With HSE06+D3, we obtain for Na2HfCl6 (sodium hexachlorohafnate) (space group R-3) a computed smallest valence-to-conduction band separation at the same k-point of 5.54 eV, a computed E_g (with SOC) of 5.42 eV, a ρ_calc of 3.26 g cm⁻³ and an energy relative to the most stable decomposition products of 9 meV per atom.

Calculations on Sc2GaTe (space group P6_3/mmc) with DFT (r2SCAN) yield a ΔE_f of -0.93 eV/atom.

With r2SCAN+rVV10, against HSE06's band edges, we obtain for Zr on V's site in V2O5 (space group Pnma) a donor CTL below the CB minimum of 1.70 eV, an acceptor level above the VBM of 1.86 eV and an ionization energy of the deepest defect level, measured from the nearer band edge of 1.70 eV.

With DFT (r2SCAN), we obtain for Tb2PbTe (space group I4_1/amd) a bulk modulus of 59 GPa.

With DFT (PBEsol), we obtain for face-centered cubic palladium a ΔE_f of 0.00 eV/atom.

With the study of a defect (r2SCAN, against HSE06's band edges), we obtain for a nickel interstitial in ordered Ge0.75Si0.25 (space group P-4m2) an energy of formation of the defect with the Fermi energy at the gap centre, in the growth limit that favours it of 2.23 eV and an interstitial E_f at E_F = E_g/2 (elemental chemical potential) of 1.17 eV.

Calculations on β-lead dioxide with DFT (r2SCAN) yield a relative area of the {001} form in the equilibrium morphology of 0.0 %.

With r2SCAN+rVV10, we obtain for Os2Ge3 (space group P-4c2) a mean atomic volume of 15.4 Å³/atom. As measured, it has a volume of 15.02 Å³/atom (diffraction).

With r2SCAN+rVV10, against HSE06's band edges, we obtain for aluminum-site manganese in Al2GeTe (space group I-42d) an acceptor level above the VBM of 0.52 eV and an ionization energy of the deepest defect level, measured from the nearer band edge of 0.52 eV.

With r2SCAN+rVV10, we obtain for NiAs-type titanium arsenide a relative area of the {0001} form in the equilibrium morphology of 0.0 %.

With RPBE, we obtain for the (001) surface of AgIn3P2Te2 (space group P-4m2) (remark: relaxed again to a volume 8% larger than its try's) a H adsorption energy (RPBE) of 1.51 eV.

With DFT (r2SCAN), we obtain for ScCu4Al (space group Cmmm) a computed bandgap energy of 0.00 eV.

Calculations on the (11-20) facet of Ru5Ir (space group P-62m) with DFT (r2SCAN) yield a surface energy γ of 3.20 J m-2.

Calculations on the (10-10) facet of TlSc3N2 (space group P6_3/mmc) with DFT (r2SCAN) yield an electron work function of 3.19 eV.

With G0W0 from r2SCAN, we obtain for Ba3Ta2O8 (space group R-3m) a computed G0W0 band gap of 6.74 eV.

Calculations on LiZr3Te6 (space group P-3m1) with optB86b-vdW yield a ΔE_f of -0.94 eV/atom.

With DFT (r2SCAN), we obtain for ScZr3O (space group Pm-3m) a modulus of rigidity (G) of 61 GPa and an elastic modulus of 158 GPa.

Calculations on MnCoAl2 (space group P4/mmm) (transition: Curie) with r2SCAN disordered spins yield a mean-field estimate of the Curie point from a disordered-spin calculation of 580 K.

With DFT (r2SCAN), we obtain for LiSc2Rh3 (space group P4/mmm) a ΔE_f of -0.77 eV/atom.

Calculations on Sc10Sn3Sb3 (space group P-62m) with r2SCAN+rVV10 yield a bulk modulus of 81 GPa.

Calculations on Al4Sb3N (space group P-43m) with DFT (r2SCAN) yield a ρ_calc of 4.39 g cm⁻³, an energy relative to the most stable decomposition products of 380 meV per atom, an E_coh of 3.58 eV/atom and a density of states at the Fermi energy of 0.22 per eV per atom.

Calculations on Mg2TiRh3 (space group P-3m1) with DFT (r2SCAN) yield a v_F (rms) of 6.09 10⁵ m/s, a Drude plasma frequency for E ∥ a of 4.90 eV, an unscreened plasma frequency along b of 4.90 eV and an intraband plasma frequency for c-axis polarisation of 4.52 eV.

Calculations on cubic LiRhO2 with r2SCAN+rVV10 yield a total magnetic moment per atom of 0.00 μ_B/atom.

Calculations on LuBi15V16O64 (space group I-4m2) (without spin polarization) with DFT (r2SCAN) yield a ρ_calc of 6.26 g cm⁻³ and an E_coh of 5.26 eV/atom.